{"compound": "CuBiSeO(100) slab", "space_group": "P4/nmm, No. 129", "system": "9.7 Å slab", "method": "HSE06", "theoretical minimum direct band gap [eV]": 0.709}
{"compound": "MoWS4", "space_group": "C2/m", "system": "sheet, 1 layer", "method": "HSE06", "theoretical minimum direct band gap [eV]": 2.325, "observed": "bulk MoWS4 (alloy, P63/mmc): smallest direct gap = 1.92 eV (80 K, reflectance)"}
{"compound": "alpha-SnSe", "space_group": "Pnma", "system": "sheet, 2 layers", "method": "HSE06@PBE", "theoretical minimum direct band gap [eV]": 1.363, "observed": "bulk SnSe (orthorhombic layered Pmcn, Pnma): smallest direct gap = 1.05 eV (300 K, polarised white-light reflection/transmission)"}
{"compound": "Ge2STe", "space_group": "Cm", "system": "(010) surface, 6.0 Å film", "method": "HSE03", "theoretical minimum direct band gap [eV]": 1.321}